[LDA] Cu₂AlGaSSe₃ (space group P1): calculated band gap = 0.73 eV
[PET-OMat-S (machine-learned potential)] Hf₂ZnC (space group P6₃/mmc): average volume per atom = 16.5 Å³ per atom
[HSE] NaInAs (space group C2/m) (remark: doubtful: it includes the strain energy of another functional's geometry): formation energy per atom = -0.42 eV atom⁻¹
[MACE-MPA-0 (machine-learned potential)] Ca₂Pd₂TeSeO₁₂ (space group C2): average volume per atom = 13.2 Å³ per atom
[AM05] Hf6Co4Cu5Au (space group Amm2): electronic density of states near the Fermi level (within about 0.4 eV) = 0.713 states/eV per atom
[rev-vdW-DF2] HfSn₂PtSe₈ (space group P2/m): formation energy per atom = -0.55 eV atom⁻¹
[rVV10] C₂N₄O₄Se₃ (space group C2/c): average volume per atom = 15.9 Å³ per atom
[LDA] NpIn₃ (space group Pm-3m): average volume per atom = 22.8 Å³ per atom
[GGA-PBEsol] IrBiS (space group P2₁3), -2.4% [001] uniaxial strain: calculated band gap = 0.67 eV
[optB88-vdW] C₅H₈O₃ (space group C2/c): average electron effective mass = 3.39 mₑ
[PBE0] Ag2InAsS4 (space group I-4): calculated direct gap Eg,dir = 2.693 eV
[GGA-PBEsol] Rb₂CaMgSb₂ (space group I4mm): average electron effective mass = 0.17 mₑ
[r²SCAN] BeZn₂Se₂Te (space group P3m1), +0.75% (10-10) biaxial strain: directional harmonic mean hole mass ⟨1/mh*⟩⁻¹ = 0.337 mₑ, E_strained − E_unstrained = 0.903 meV/atom, average in-plane stress (tensile positive) = 0.908 GPa
[TM] La₃MnAlS₇ (space group P6₃), ferromagnetic order: total magnetic moment per atom = 0.42 μB/atom
[GGA-PBEsol] Fe₂AlB₂ (space group Cmmm), +1.6% (001) biaxial strain: total magnetic moment per atom = 0.44 μB/atom [expt.: Fe2AlB2 (Cmmm): net moment 0.48 μB/atom (at 2 K, by magnetometry, on a single crystal)]
[LDA] Hf₂Zr₂O (space group P4/mmm): formation energy per atom = -1.32 eV atom⁻¹
[PET-OMat-S (machine-learned potential)] Ta2W3N5 (space group Amm2), +1% biaxial strain in the (001) plane: E_strained − E_unstrained = 4.761 meV/atom, average in-plane stress (tensile positive) = 6.931 GPa
[PET-OMat-S+D3(BJ) (machine-learned potential)] LiVPtHg (space group F-43m): speed of sound (longitudinal, polycrystalline) = 3.718 km/s, polycrystalline transverse sound velocity = 1.357 km/s, Debye temperature derived from elastic moduli = 186.8 K
[r²SCAN] Ca₂PdCuP₂ (space group P-6m2): average volume per atom = 19.2 Å³ per atom
[GGA-PBEsol] Fe₅PtZnNi₃ (space group P4mm): average volume per atom = 11.6 Å³ per atom
[r2SCAN+D3(BJ)+SOC] C₁₂H₄F₄Cl₂Se₂ (space group P-1), -1.5% [010] uniaxial strain: directional harmonic mean hole mass ⟨1/mh*⟩⁻¹ = 1.055 mₑ
[MACE-MPA-0 (machine-learned potential)] Ba5Sb2OSe (space group P4/mmm): minimum optical phonon frequency ω_min at the Γ point (imaginary modes negative) = -37.97 cm^-1
[r2SCAN0] Sn₂WMoS₈ (space group P3m1), uniaxial strain ∥ [1-100]: -1.5%, transverse dimensions constant (remark: doubtful: the step to a band edge, which was taken from another method's bands, may not hold here): calculated band gap = 1.07 eV
[r²SCAN] Gd2S3-type Y2O3 (space group Pnma), +0.8% biaxial strain in the (001) plane: calculated band gap = 3.30 eV [expt.: unstrained Y2O3 (bixbyite, Ia-3): band gap 5.5 eV]
[LDA] K₂ZnSnSe₄ (space group I-42m): average volume per atom = 24.9 Å³ per atom
[PBEsol+D3(BJ)] NaClF (space group I4/mmm), +1.6% biaxial strain in the (110) plane: average electron effective mass = 1.03 mₑ
[GGA-PBEsol] In₂AlS₄ (space group I-4), at the lattice parameters of In₂AlSe₄: electronic density of states near the Fermi level (within about 0.2 eV) = 0.354 states/eV per atom
[PBEsol+SOC] Ni5Mn2Sb (space group I4/mmm): electronic density of states near the Fermi level (within about 0.2 eV) = 0.632 states/eV per atom, highest spin moment of any atom = 3.152 μ_B, largest magnitude of the atomic orbital moment μL = 0.016 μ_B
[PET-OMat-S (machine-learned potential)] Sc₃SbTe₂ (space group C2/m), ordered variant in C2/m: bulk elastic modulus = 60 GPa
[GGA-PBEsol] Ba₆Mn₂N₆O (space group R-3): spin polarisation near the Fermi level = 56.98 %, modulus of rigidity (Hill average) = 30.52 GPa, E_VRH = 78.02 GPa, C11 = 117.1 GPa, C12 = 38.37 GPa, C13 = 34.88 GPa
[GGA-PBEsol] MgIn₂Se₂Te₂ (space group C2), -1.2% (001) biaxial strain: directional harmonic mean hole mass ⟨1/mh*⟩⁻¹ = 0.204 mₑ, E_strained − E_unstrained = 1.840 meV/atom, average in-plane stress (tensile positive) = -0.781 GPa
[r²SCAN] TaRe₂S₄Se₂ (space group P3m1): electronic density of states near the Fermi level (within about 0.2 eV) = 0.661 states/eV per atom